When Ca8 Ge1 P8 Sn3 (space group P1) is calculated with PET-OMat-S (machine-learned potential), the volume is 26.0 Å3/atom.

When Ti4IrNi3 (space group R-3m) is calculated with r2SCAN meta-GGA, the electronic density of states near the Fermi level (within about 0.2 eV) is 1.159 states/eV per atom.

When Ag1 Au3 In5 (space group I-4m2) is calculated with MS2, the electronic density of states near the Fermi level (within about 0.2 eV) is 0.320 states/eV per atom.

When Ag1 H6 Rb1 Si1 (space group P312) is calculated with SevenNet-0+D3(BJ) (machine-learned potential), the volume is 12.4 Å3/atom.

When cubic BaPbO3 is calculated with MACE-MPA-0 (machine-learned potential), the volume is 16.5 Å3/atom. In the lab, BaPbO3 (C2/m) shows a volume of 15.47 Å³/atom (diffraction).

When Ga1 Hf2 O6 Rb1 (space group P4/mmm) (+1.5% biaxial strain in the (110) plane) is calculated with DFT-LDA, the calculated minimum direct band gap is 1.786 eV.

We ran r2SCAN+D4 on Mg4 Se5 Zn1 (space group R-3m) and found that its E_f is -1.29 eV/atom.

When MnCo2Ga3 (space group P4/mmm) is calculated with WC, the E_f is -0.24 eV/atom.

When Bi2 Fr9 Sb1 (space group Immm) (-1.5% biaxial strain in the (010) plane) is calculated with r2SCAN+D4, the calculated E_gap is 0.20 eV.

When Ag1 Bi2 In8 (space group C2/m) (-3.6% biaxial strain in the (100) plane) is calculated with GGA-PBEsol, the unit cell dimension a is 17.48 Å, the unit cell dimension b is 4.897 Å, the length of lattice vector c is 6.690 Å, the density ρ is 8.455 g cm⁻³, the average distance from each atom to its closest neighbor is 3.034 Å and the shortest center-to-vertex distance in the Bi coordination polyhedron is 3.169 Å.

We ran r2SCAN+rVV10 on O6 Sr2 Ti1 Zr1 (space group Fm-3m) and found that its E_f is -3.61 eV/atom.

We ran BEEF-vdW on Co4 Nb2 Pt3 (space group P-3m1) (remark: doubtful: it includes the strain energy of another functional's geometry) and found that its E_f is -0.15 eV/atom.